compound & symmetry & system & functional & remark & magnetic moment per atom [Bohr magnetons per atom] & experiment \\
\hline
Sc$_3$VN$_4$ & Cmmm & - & WC & - & 0.1 & - \\
iron(II) oxide & Cmc2$_1$ & using the MnO cell parameters & PBEsol & - & 0.0 & - \\
HfV$_2$Se$_4$ & Imma & - & r2SCAN & - & 0.0 & - \\
NiGa$_2$Se$_4$ & I$\bar{4}$ & - & vdW-DF2 & - & 0.3 & - \\
PtNi2 & Cmcm & - & rev-vdW-DF2 & - & 0.6 & - \\
ZrCoNiSi2 & I-4m2 & -2% uniaxial strain along [001] & LAK & - & 0.3 & - \\
Na$_2$Rh & Fm$\bar{3}$m & - & LDA & - & 0.1 & - \\
L21 Co$_2$FeAl & - & uniaxial strain ∥ [111]: -0.75% & r2SCAN & - & 1.3 & unstrained Co2FeAl (Fm-3m): saturation moment per atom = 1.35 μB (polycrystal, 4.2 K, SQUID magnetometry) \\
PbFe$_2$S$_4$ & I4/m & - & HSE06 & - & 0.0 & - \\
CsNdO$_2$ & R$\bar{3}$m & - & HSE06 & - & 0.8 & - \\
EuOH & R$\bar{3}$m & - & optPBE-vdW & - & 2.0 & - \\
EuFeCoP$_2$ & I$\bar{4}$m2 & - & rMS-RPBEl & - & 1.4 & - \\
MnZn$_3$Te$_4$ & P$\bar{4}$2m & under biaxial strain of +1.6% in the (110) plane, other dimensions fixed & PBEsol & - & 0.0 & - \\
Sr$_2$ZnCuO$_4$ & Amm2 & - & HSE06 & - & 0.1 & - \\
Cu$_3$As$_2$O$_8$ & P$\bar{1}$ & - & HSEsol & not the ground state & 0.2 & - \\
L10 IrMn & P4/mmm & +0.75% uniaxial strain along [001] & SCAN & - & 0.0 & - \\
Rh$_2$Ni$_3$ & Immm & biaxial ε$_∥$ = -0.5%, (100) plane & LDA & - & 0.0 & - \\
nickel indium sulfide & C2/m & - & HSE12 & - & 0.0 & - \\
NbMnRu2 & P4/mmm & - & optB88-vdW+SOC & - & 0.9 & - \\
Ni$_4$Au & R$\bar{3}$m & 6 GPa & LDA & - & 0.4 & - \\
spinel MgV$_2$O$_4$ & - & uniaxial strain ∥ [001]: -1.6% & rev-vdW-DF2+U & not the ground state & 0.6 & - \\
InCrO$_2$ & R$\bar{3}$m & - & PBEsol+SOC & - & 0.7 & - \\
MnRh$_2$Al$_3$ & P4/mmm & biaxial ε$_∥$ = +3%, (110) plane & HSE06 & doubtful: the cells may be in different spin or electronic states, so their differences needn't come from the stated change & 0.6 & - \\
CaCrOS & Cmc2$_1$ & - & r2SCAN & - & 0.0 & - \\